Computed values

We ran PBE on AlCuHf₂ [P4/mmm] and found that its volume is 17.8 Å³/atom.
When rock-salt HfN is calculated with r²SCAN, the resistivity ρ at 300 K is 15.9 μΩ-cm. Measurements on it find a resistivity of 33 μΩ cm (295 K, handbook value).
We ran r²SCAN on ferroelectric NaNO₂ (-0.5% biaxial strain in the (010) plane) and found that its electron effective mass is 2.61 m0.
When B2 RuAl [Pm-3m] (+2.4% biaxial strain in the (001) plane, other dimensions held) is calculated with SevenNet-0 (machine-learned potential), the energy relative to the unstrained structure is 16.90 meV atom⁻¹ and the mean in-plane stress σ∥ (positive = tensile) is 7.851 GPa.
We ran MACE-MPA-0 (machine-learned potential) on LiI [Fm-3m] (+1% uniaxial strain along [001]) and found that its volume is 27.8 Å³/atom. Experimentally, unstrained LiI (Fm-3m) has a volume of 27.00 Å³/atom (diffraction).
We ran PET-OMat-S (machine-learned potential) on Li₂NaAs [Fm3̄m] and found that its volume is 16.6 Å³/atom.
When hcp Os (+1.6% biaxial strain in the (0001) plane) is calculated with SevenNet-0 (machine-learned potential), the energy relative to the unstrained structure is 9.449 meV atom⁻¹ and the mean in-plane stress σ∥ (positive = tensile) is 7.022 GPa.
We ran PBEsol on B2 AgMg (at 5 GPa) (remark: without LO-TO splitting) and found that its maximum zone-center phonon frequency (no LO-TO splitting) is 233 cm^-1.